Computed values

Q: What does GGA-PBEsol give for HfSnO₃ [No. 11] (lattice fixed to that of PbHfO₃)?
A: The calculated bandgap is 1.93 eV.

Task: estimate the GGA-PBEsol result for AgBaCl₆ [No. 166].
Answer: density 3.786 g/cc, mean NN distance 2.527 angstrom, lattice constant a 9.473 angstrom, cell parameter along the c axis 7.752 angstrom and average distance from the Cl site to its first coordination shell 2.445 angstrom

Task: estimate the GGA-PBEsol result for Y2TiRh3 [P4/mmm].
Answer: average DOS within approximately ±0.2 eV of the Fermi level 0.677 states/eV per atom, G_H 42.30 GPa, E_VRH 115.2 GPa, elastic modulus C11 199.2 GPa, elastic modulus C12 102.2 GPa and elastic modulus C13 111.7 GPa

Task: estimate the DD-r2SCANH+SOC result for LaVO4 [I41/a].
Answer: calculated bandgap 5.49 eV
In the lab, LaVO4 (monoclinic monazite, P21/c) shows a band gap of 3.5 eV (powder).

Q: What does DSH give for Al₃In₂P₄Sb [No. 160] (biaxial ε_∥ = +1%, (112̄0) plane)?
A: The calculated direct band gap is 1.161 eV.

Task: estimate the HSE06 result for PdZr₈ [No. 139].
Answer: average DOS within approximately ±0.2 eV of the Fermi level 1.119 states/eV per atom

Task: estimate the r²SCAN result for CuRu₂W [No. 63].
Answer: total EPC strength λ 0.416 and electronic mean free path ℓ at 300 K 3.570 nm

Q: What does PET-MAD-S 1.6 (machine-learned potential) give for LuHg₂AgSe₂S₂ [No. 8]?
A: The formation energy per atom is -0.73 eV atom⁻¹.